{"compound": "Ni₃Ag₃Sn₂", "space_group": "No. 25", "method": "DFT-PBE", "density of states within about 0.2 eV of the Fermi level [states/eV per atom]": 0.619}
{"compound": "WReSSe₃", "space_group": "No. 156", "system": "under 4 GPa pressure", "method": "DFT-PBEsol", "density of states within about 0.2 eV of the Fermi level [states/eV per atom]": 0.478, "largest spin moment on one atom [μB]": 0.000}
{"compound": "spinel CdGa₂O₄", "space_group": "No. 227", "method": "SevenNet-0 (machine-learned potential)", "volume [Å³ per atom]": 11.9}
{"compound": "ordered Cd₀.₅Zn₀.₅S", "space_group": "No. 187", "method": "DFT-HSE06", "calculated smallest direct gap [eV]": 0.978}
{"compound": "21R-SiC", "system": "+4.5% axial strain in the [0001] direction", "method": "PET-MAD-S 1.6+D3(BJ) (machine-learned potential)", "volume [Å³ per atom]": 10.6, "lab value": "unstrained SiC (P3m1): volume = 10.34 Å³/atom (diffraction)"}
{"compound": "Ni₃Cu₃Sn₂", "space_group": "No. 6", "method": "SCAN", "density of states within about 0.2 eV of the Fermi level [states/eV per atom]": 0.466}
{"compound": "AuInSi", "space_group": "I4mm", "method": "PET-OMat-S (machine-learned potential)", "volume [Å³ per atom]": 20.4}
{"compound": "β1-Ni₃Si", "method": "DFT-PBE", "bulk modulus [GPa]": 212}
{"compound": "NaMnBi", "space_group": "No. 129", "system": "-0.75% (110) biaxial strain", "method": "TASK", "mean electron mass [electron masses]": 1.29}
{"compound": "CdZnSSe", "space_group": "No. 156", "system": "in the MgZnSSe lattice", "method": "DFT (LDA)", "remark": "doubtful", "mean electronic relative permittivity": 7.096, "long-wavelength refractive index (mean over directions)": 2.664}
{"compound": "zinc blende GaN", "space_group": "No. 216", "method": "PET-OMat-S+D3(BJ) (machine-learned potential)", "volume [Å³ per atom]": 11.5, "lab value": "GaN (P63mc): volume = 11.52 Å³/atom (diffraction)"}
{"compound": "TaWS₃Se", "space_group": "No. 156", "system": "+1% (0001) biaxial strain", "method": "PBE+D3(BJ)", "strain normal to the (0001) plane [%]": -0.256}
{"compound": "PbAl₂ZrO₆", "space_group": "No. 155", "method": "DFT-PBE", "density [g/cm³]": 6.892, "mean distance to the nearest neighbour [Å]": 1.992, "lattice constant a [Å]": 5.349, "lattice constant c [Å]": 13.08, "mean distance from the Pb site to its 3 nearest neighbours [Å]": 2.410}
{"compound": "ZnSiN₂", "space_group": "No. 160", "system": "under biaxial strain of +1.5% in the (0001) plane, other dimensions fixed", "method": "DFT-PBEsol", "calculated smallest direct gap [eV]": 0.546}
{"compound": "TiNbSi₂", "space_group": "No. 71", "method": "PET-MAD-S 1.6 (machine-learned potential)", "volume [Å³ per atom]": 15.1}
{"compound": "ZrNbTi2Ge2Si6", "space_group": "C2", "method": "DFT-r2SCAN", "volume [Å³ per atom]": 15.2}